Calculated properties

[DFT-PBEsol] InGa4AlN6 [Cm]: hole conductivity effective mass (directional harmonic mean) = 0.483 m₀
[r2SCAN+rVV10] BiSbTe3 [No. 12] (remark: doubtful: it includes the strain energy of another functional's geometry): heat of formation = -0.13 eV atom⁻¹
[DFT-PBEsol] GeBiSbTe4, 2D slab, uniaxially strained by +1.5% along a shortest lattice vector: E(ε) − E(0) = 1.247 meV/atom, uniaxial stress (tension positive) = 1.235 N/m
[DFT (LDA)] NiGeAs [No. 216] (remark: without LO-TO splitting): top zone-centre optical mode = 189 1/cm
[rVV10] Ga3AsP2O12 [No. 5], (100) biaxial strain, ε_∥ = +1.6%, ε_⊥ = 0: calculated E_g = 3.71 eV
[rigid-ion Morse (force field)] cubic CaTiO3: mean atomic volume = 11.4 Å³/atom; vs lab value: CaTiO3 (Pnma): volume 11.18 Å³/atom (diffraction)
[DFT-PBE] Li5Co5B2 [F-43m]: heat of formation = 0.30 eV atom⁻¹
[rigid-ion Morse (force field)] ScAlO3 [No. 161], (0001) in-plane biaxial strain of +3%: lowest zone-centre optic mode frequency (negative when imaginary) = 193.3 1/cm
[AM05] FeTaO2Se2 [No. 10] (remark: doubtful: it includes the strain energy of another functional's geometry): heat of formation = -1.18 eV atom⁻¹
[PBE+D3(BJ)] SnGeSiN4 [Pm], +1% uniaxial strain along [100]: effective mass of electrons = 0.30 m₀
[DFT-PBEsol] YNbO4 [I-4m2], +1.2% biaxial strain in the (100) plane: E(ε) − E(0) = 3.537 meV/atom, ⟨σ_∥⟩ (tension positive) = 3.417 GPa
[GFN1-xTB (tight binding)] PbGe9 [No. 44] (remark: without LO-TO splitting): top zone-centre optical mode = 224 1/cm
[DFT-PBEsol] WGe2 [No. 139]: DOS near E_F (about ±0.2 eV) = 0.279 states/eV per atom, ⟨v_F⟩ = 4.681 10⁵ m/s
[PET-OMat-S (machine-learned potential)] Nb3VSe6 [No. 182], +1.5% strain applied along the [1-100] axis: E(ε) − E(0) = 1.774 meV/atom, stress along the uniaxial loading direction (positive for tension) = 1.867 GPa
[DFT-PBEsol] Pb2HfZrO6 [No. 123]: mean atomic volume = 14.1 Å³/atom
[B3LYP] Mo2SSe2Te [No. 156], -0.75% strain applied along the [0001] axis: calculated E_g = 1.22 eV